ZrV2N2 in R-3m by PBE -> mean atomic volume 11.3 Å³ per atom
monoclinic K2Cl2O6 in #11 by HSE06 -> computed min. direct gap 5.04 eV
monoclinic Fe4Y3S8 in #5 by r2SCAN -> largest atomic magnetic moment 3.48 Bohr magnetons, saturation magnetization 0.00 T, E(lowest non-FM order) − E(FM) -3 meV per magnetic atom
tetragonal Cu2TlTe2 in #139 by r2SCAN+rVV10 -> mass per unit volume 8.03 g/cm^3, energy above the convex hull of competing phases -28 meV/atom, crystal binding energy relative to isolated atoms 3.31 eV per atom, D(E_F) 0.33 per eV per atom
eta-Fe5Si3 by r2SCAN -> K_0 189 GPa; vs experimental value: bulk modulus 172 GPa (Synchrotron XRD to 96 GPa)
rhombohedral Cu3BiS3 in #148 by r2SCAN -> magnetization M 0.00 Bohr magnetons per atom
Mg4CdZnN4 in P4/mmm by the RPA on the volume (on PBEsol's orbitals) -> RPA equilibrium volume 16.80 Å³ per atom
NiCrF6 in R-3 by r2SCAN+U -> computed min. direct gap 1.12 eV
rhombohedral Sn2Rb2O3 in #166 by DD-r2SCANH with spin-orbit coupling -> computed electronic band gap 2.23 eV
KCuO2 in Cmcm by r2SCANh -> magnetization M 0.00 Bohr magnetons per atom
tetragonal caustic soda in #129 by r2SCAN+rVV10 -> magnetization M 0.00 Bohr magnetons per atom
chalcopyrite copper iron diselenide by r2SCAN linear response, mean field -> mean-field Néel temperature T_N from linear-response theory 981 K
La2Co2Ni2P3 in I-4m2 by r2SCAN -> shear modulus 68 GPa, Young's modulus 174 GPa
tetragonal MnAcC in #129 by r2SCAN -> mass per unit volume 8.18 g/cm^3, energy above the convex hull of competing phases 86 meV/atom, crystal binding energy relative to isolated atoms 4.83 eV per atom, D(E_F) 0.29 per eV per atom
monoclinic vanadium ferrite in #4 by r2SCAN+U -> ΔH_f -1.89 eV per atom
low-cristobalite aluminium orthophosphate in #20 by r2SCAN -> shear modulus 31 GPa, Young's modulus 50 GPa; vs experimental value: AlPO4 (berlinite, P3121): shear modulus 33 GPa (single crystal, 298 K, isotropic average)
thortveitite-type dimanganese diphosphate in #12 by r2SCAN+U+rVV10 -> ΔH_f -2.44 eV per atom
trigonal ordered LiI0.5Cl0.5 in #156 by r2SCAN -> computed electronic band gap 4.57 eV
monoclinic CrTiO5P in #15 by r2SCAN -> magnetization M 0.38 Bohr magnetons per atom
rhombohedral Ac2BaSi2O8 in #148 by r2SCAN -> computed electronic band gap 5.04 eV
hexagonal lanthanum(III) iodide in #189 by r2SCAN -> magnetization M 0.00 Bohr magnetons per atom
tetragonal Re2La3N7 in #139 by r2SCAN -> largest atomic magnetic moment 0.66 Bohr magnetons, saturation magnetization 0.12 T, abs((N_↑ − N_↓)/(N_↑ + N_↓)) at E_F 10 %, E(lowest non-FM order) − E(FM) 5 meV per magnetic atom
monoclinic CdTlSbTe3 in #9 by r2SCAN+rVV10 -> K_0 22 GPa
KCdGaS3 in P2221 by r2SCAN -> magnetization M 0.00 Bohr magnetons per atom
rhombohedral CuAgF6 in #148 by r2SCAN -> mass per unit volume 4.75 g/cm^3, energy above the convex hull of competing phases 1 meV/atom, crystal binding energy relative to isolated atoms 2.92 eV per atom
trigonal V2MgF6 in #162 by r2SCAN+U -> largest atomic magnetic moment 2.25 Bohr magnetons, saturation magnetization 0.00 T, E(lowest non-FM order) − E(FM) -100.5 meV per magnetic atom
monoclinic InLi5 in #12 by r2SCAN -> ΔH_f -0.22 eV per atom
triclinic Cu2B2O5 in #2 by HSE06 -> computed electronic band gap 3.74 eV
hexagonal ordered Na0.5Li0.5CoO2 in #194 by r2SCAN+rVV10 -> mass per unit volume 5.15 g/cm^3, energy above the convex hull of competing phases 10 meV/atom, crystal binding energy relative to isolated atoms 4.72 eV per atom
orthorhombic Hf2N2Te in #42 by r2SCAN -> ΔH_f -1.55 eV per atom
cubic Ni2BO4 in #227 by r2SCAN -> magnetization M 0.43 Bohr magnetons per atom
hexagonal W2NbB6 in #191 by r2SCAN -> shear modulus 138.7 GPa, Young's modulus 363 GPa